1. AmOCl (P4/nmm): DFT (PBEsol) volume 17.3 Å³/atom; vs observed: volume 18.08 Å³/atom (diffraction)
2. Ti2IrAl8 (P4/mmm, No. 123): DFT (PBEsol) volume 15.9 Å³/atom
3. Pb6Se5Te (C2/m, No. 12): PET-OMat-S (machine-learned potential) volume 30.9 Å³/atom
4. PtNi2Cu3 (Cm, No. 8): MACE-MPA-0 (machine-learned potential) volume 12.4 Å³/atom
5. CaSn2S5 (P-1): PET-MAD-S 1.6 (machine-learned potential) volume 24.6 Å³/atom
6. AlVO4 (Cmcm): PET-MAD-S 1.6 (machine-learned potential) volume 10.8 Å³/atom
7. Te5S (P1, No. 1): r2SCAN+D3(BJ)-ATM+SOC volume 33.4 Å³/atom
8. Cd5HgTe6 (C2, No. 5): hybrid DFT (HSE06) volume 35.3 Å³/atom
9. NiAu4 (I4/m, No. 87): DFT (r2SCAN) volume 16.2 Å³/atom
10. U2Pt2In (P4/mbm, No. 127): PET-OMat-S (machine-learned potential) (remark: not the ground state) volume 22.1 Å³/atom
11. CuF3 (C2/m): r2SCAN+D3(BJ) volume 12.0 Å³/atom
12. vacancy-ordered double perovskite rubidium hexachlorostannate: DFT (r2SCAN) volume 29.3 Å³/atom; vs observed: volume 28.94 Å³/atom (diffraction)
13. Zr4Zn2S (C2/m): DFT (PBEsol) volume 18.8 Å³/atom
14. Bi3Te2Se2 (C2/m, No. 12): PET-OMAD-S (machine-learned potential) volume 31.8 Å³/atom
15. CaGaBSnO6 (R3): DFT (r2SCAN) volume 12.0 Å³/atom
16. Hf2ZrSnS8 (C2/m, No. 12): r2SCAN+D3(BJ) volume 22.7 Å³/atom
17. VNiGa2 (P4/mmm, No. 123): DFT (r2SCAN) volume 12.8 Å³/atom
18. 3R-silver gallium oxide: DFT (r2SCAN) volume 12.0 Å³/atom; vs observed: AgGaO2 (Pna21): volume 13.59 Å³/atom (293 K, diffraction)
19. UTcC2 (Pnma): MACE-MPA-0 (machine-learned potential) volume 12.3 Å³/atom
20. SrMgPd2Ga (I-4m2, No. 119): DFT (PBEsol) volume 20.4 Å³/atom
21. WPd4 (I4/m, No. 87): DFT (PBEsol) volume 14.5 Å³/atom
22. Ti2PdSi2 (P4/mbm, No. 127): DFT (r2SCAN) volume 14.7 Å³/atom
23. K3BiO4 (P-1): DFT (PBEsol) volume 18.8 Å³/atom; vs observed: volume 18.71 Å³/atom (diffraction)
24. W3Se5S (Cm, No. 8): r2SCAN+D3(BJ) volume 20.2 Å³/atom